Task: estimate the PET-MAD-S 1.6 (machine-learned potential) result for tetragonal Y3Cu2Ag (space group P4/mmm, tetragonal).
Answer: shear modulus (Hill average) 30.78 GPa, Young's modulus (Hill average) 80.41 GPa, elastic constant C11 109.1 GPa, elastic constant C12 48.01 GPa, elastic constant C13 49.96 GPa and elastic constant C33 107.9 GPa

Task: estimate the DFT (r2SCAN) result for orthorhombic ZnPbGeO4 (space group Pmc2_1, orthorhombic).
Answer: calculated band gap 0.00 eV

Task: estimate the DFT-PBEsol result for Fr2CsBiH2F4 (space group I4/mmm).
Answer: hole mass (harmonic mean over directions) 0.590 m_e

Task: estimate the optB86b-vdW result for D022 TaAl3 (space group I4/mmm).
Answer: density of states within about 0.2 eV of the Fermi level 0.169 states/eV per atom and mean Fermi velocity 3.236 10⁵ m/s

Task: estimate the r2SCAN+rVV10 result for cubic AuZn (space group Pm-3m, cubic) (lattice parameters set to AuCu values).
Answer: calculated band gap 0.00 eV
When unstrained AuZn (CsCl type, Pm-3m) is measured, the band gap is 0 eV (a metal, no gap).

Q: What does PET-OMAD-S+D3(BJ) (machine-learned potential) give for Cs2RbTlPd2S4 (space group Cm) (+1.12% shear strain between [001] and [010])?
A: The energy relative to the unstrained cell is 0.364 meV/atom and the shear stress is 0.409 GPa.

Q: What does DFT (r2SCAN) give for tetragonal magnesium germanium nitride (space group I-42d, tetragonal)?
A: The density is 4.426 g/cm³, the mean distance to the nearest neighbour is 1.922 Å, the lattice constant a is 4.681 Å, the lattice constant c is 8.559 Å and the mean distance from the N site to its 4 nearest neighbours is 1.976 Å.
Experiment gives MgGeN2 (Pna21) a density of 4.41 g/cm³ (X-ray density, X-ray powder diffraction).

Q: What does optB88-vdW give for rhombohedral Li2CdPbBr6 (space group R3, rhombohedral)?
A: The formation energy is -1.45 eV/atom.

Task: estimate the PBEsol+D3 result for tetragonal Na5PS (space group P4/mmm, tetragonal).
Answer: formation energy -0.70 eV/atom

Q: What does r2SCAN+D3(BJ) give for tetragonal tantalum(IV) fluoride (space group I4/mmm, tetragonal) ((001) in-plane biaxial strain of -3%, no out-of-plane cell relaxation) (remark: without LO-TO splitting)?
A: The highest zone-center phonon is 644 cm-1.

Q: What does PET-OMAD-S (machine-learned potential) give for hexagonal ZrRu6P4 (space group P-6m2, hexagonal)?
A: The shear modulus (Hill average) is 98.06 GPa, the Young's modulus (Hill average) is 260.1 GPa, the elastic constant C11 is 422.4 GPa, the elastic constant C12 is 168.7 GPa, the elastic constant C13 is 181.0 GPa and the elastic constant C33 is 347.5 GPa.

Q: What does DFT-PBEsol give for orthorhombic La3YS4 (space group Cmmm, orthorhombic) (remark: without LO-TO splitting)?
A: The highest zone-center phonon is 286 cm-1.

Task: estimate the MACE-MPA-0 (machine-learned potential) result for cubic ZrZn3 (space group Pm-3m, cubic).
Answer: shear modulus (Hill average) 61.79 GPa, Young's modulus (Hill average) 156.8 GPa, elastic constant C11 170.5 GPa, elastic constant C12 84.42 GPa, elastic constant C44 78.74 GPa and Poisson's ratio (Hill average) 0.269

Task: estimate the PBEsol+SOC result for monoclinic CsSrSb2As2 (space group Pm, monoclinic).
Answer: calculated band gap 0.00 eV

Task: estimate the DFT (r2SCAN) result for tetragonal CsRbSr2P2 (space group P4mm, tetragonal).
Answer: volume 38.3 Å³/atom

Q: What does DFT-PBEsol give for monoclinic LiHg2TlSe2O2 (space group C2, monoclinic)?
A: The formation energy is -0.53 eV/atom.

Task: estimate the MS-B86bl result for tetragonal iron monoxide (space group P4_2/mmc, tetragonal) (remark: not the ground state).
Answer: volume 10.3 Å³/atom
When FeO (R-3m) is measured, the volume is 10.07 Å³/atom (8 K, diffraction).

Task: estimate the hybrid DFT (HSE06) result for orthorhombic La3PbO2 (space group Fmmm, orthorhombic).
Answer: density of states within about 0.4 eV of the Fermi level 0.314 states/eV per atom and highest zone-centre vibration of the computed cell 371.8 cm⁻¹

Q: What does DD-RSH-CAM give for orthorhombic SnGeO4 (space group Pmn2_1, orthorhombic)?
A: The calculated band gap is 4.52 eV.

Q: What does DFT (r2SCAN) give for K2Na2SiCN4 (space group Cm)?
A: The formation energy is -0.34 eV/atom.

Q: What does DFT (r2SCAN) give for tetragonal Pb2SeTe (space group P4/nmm, tetragonal) (ε_biax = +2.4% in the (001) plane)?
A: The mean in-plane stress, positive in tension is 2.612 GPa.

Q: What does hybrid DFT (HSE06) give for chalcopyrite zinc germanium diphosphide (ε_biax = -0.5% in the (110) plane)?
A: The lowest optical phonon at the zone centre (negative if imaginary) is 99.40 cm⁻¹.

Q: What does DFT-PBEsol give for monoclinic In3AlP4 (space group Pm, monoclinic)?
A: The lowest optical phonon at the zone centre (negative if imaginary) is 51.23 cm⁻¹.

Q: What does DFT (r2SCAN) give for antiperovskite Sr3PbO (space group Pm-3m) (+1% biaxial strain in the (110) plane)?
A: The lowest optical phonon at the zone centre (negative if imaginary) is 61.84 cm⁻¹.

Task: estimate the DFT-PBEsol result for Ba3Lu4O9 (space group R3) (remark: without LO-TO splitting).
Answer: highest zone-center phonon 671 cm-1

Q: What does PET-MAD-S 1.6 (machine-learned potential) give for tetragonal MgCd2ZnTe4 (space group I-4, tetragonal)?
A: The elastic constant C44 is 21.73 GPa, the Poisson's ratio (Hill average) is 0.325, the longitudinal speed of sound in a polycrystal is 3.421 km/s, the transverse speed of sound in a polycrystal is 1.740 km/s and the elastic Debye temperature is 181.0 K.

Q: What does SevenNet-0 (machine-learned potential) give for orthorhombic ZrHfN2 (space group Pmma, orthorhombic) (remark: without LO-TO splitting)?
A: The highest zone-center phonon is 627 cm-1.

Q: What does DFT (r2SCAN) give for monoclinic ZrSnS3Se (space group C2/m, monoclinic)?
A: The calculated band gap is 0.31 eV.

Q: What does DFT-PBEsol give for orthorhombic Ga6P5As (space group Pmm2, orthorhombic) (remark: without LO-TO splitting)?
A: The highest zone-center phonon is 382 cm-1.

Task: estimate the DFT (r2SCAN) result for cubic NbMoNiAl (space group F-43m, cubic).
Answer: density of states within about 0.2 eV of the Fermi level 0.460 states/eV per atom and mean Fermi velocity 2.199 10⁵ m/s

Task: estimate the HSE06+D3 result for montroydite (mercury monoxide) (ε_biax = -2% in the (001) plane).
Answer: longest distance from Hg to its first shell of neighbours 2.033 Å and strain normal to the (001) plane 1.971 %

Q: What does hybrid DFT (HSE06) give for rhombohedral CdZn4O5 (space group R3m, rhombohedral) (ε_biax = +1% in the (0001) plane)?
A: The calculated smallest direct gap is 1.765 eV, the energy relative to the unstrained cell is 1.715 meV/atom and the mean in-plane stress, positive in tension is 2.128 GPa.